pyrophanite (manganese metatitanate) by r2SCAN+U -> average volume per atom 10.9 Å3/atom [measured: volume 10.89 Å³/atom (diffraction)]
Ca3SnS4 (Pm-3m) by r2SCAN meta-GGA -> average volume per atom 23.5 Å3/atom
Mg11InSe8S4 (P1), no spin by HSEsol -> average volume per atom 25.0 Å3/atom
Cu3PSe2S2 (C2) by r2SCAN meta-GGA -> average volume per atom 18.7 Å3/atom